We ran r2SCAN on VMoIrSi (F-43m) and found that its volume is 13.5 Å³/atom.
We ran r2SCAN on HoMnCu4P3 (Pnma) and found that its volume is 14.2 Å³/atom.
We ran r2SCAN on Ca3Ni4Ge4 (Immm) and found that its volume is 18.1 Å³/atom.
We ran r2SCAN on ScHfPt4Ge2 (Amm2) and found that its volume is 16.6 Å³/atom.
When Ru4CuAl5 (P4/mmm) is calculated with r2SCAN, the volume is 13.2 Å³/atom.
When Sc2Zn16In (R3m) is calculated with r2SCAN, the volume is 15.4 Å³/atom.
When La3CuIn3 (C2/m) is calculated with r2SCAN, the volume is 29.3 Å³/atom.
We ran r2SCAN+U on Sr7Mn4O12 (P21/c) and found that its volume is 14.6 Å³/atom. In the lab, it shows a volume of 14.66 Å³/atom (diffraction).
When Ti3Mn8Ga (Cm) is calculated with r2SCAN, the volume is 14.1 Å³/atom.
When LiZrCl4 (P2/m) is calculated with r2SCAN+rVV10, the volume is 22.1 Å³/atom.
We ran r2SCAN on Zr4RhZn (P4/mmm) and found that its volume is 19.8 Å³/atom.
We ran r2SCAN on TiRhP (P-62m) and found that its volume is 13.7 Å³/atom.
We ran r2SCAN on Ca2PtCuN (P4/mmm) and found that its volume is 17.6 Å³/atom.
We ran r2SCAN on Ti2PdPtIn2 (P-6m2) and found that its volume is 17.4 Å³/atom.
When Li2Ba2UN4 (C2/m) is calculated with r2SCAN, the volume is 14.8 Å³/atom.
When Eu3RuO7 (Cmcm) is calculated with r2SCAN, the volume is 13.2 Å³/atom. Measurements on it find a volume of 13.16 Å³/atom (294 K, diffraction).
We ran r2SCAN+U+rVV10 on Co3TeO8 (P2/c) and found that its volume is 10.6 Å³/atom.
We ran r2SCAN on Li2MgGeSe4 (Pmn21) and found that its volume is 24.3 Å³/atom.
We ran r2SCAN on Sc2ZrZnC (P4/mmm) and found that its volume is 18.1 Å³/atom.
When PbTiSbO6 (P-31c) is calculated with r2SCAN, the volume is 13.0 Å³/atom.
When SrAu6Si2 (P4/mmm) is calculated with r2SCAN, the volume is 18.9 Å³/atom.
We ran r2SCAN on Sc4SiC2Sb (P-6m2) and found that its volume is 17.2 Å³/atom.
When Li2MgSiS4 (Pmn21) is calculated with r2SCAN, the volume is 20.1 Å³/atom.
When NbTe3 (P21/m) is calculated with r2SCAN+rVV10, the volume is 27.6 Å³/atom.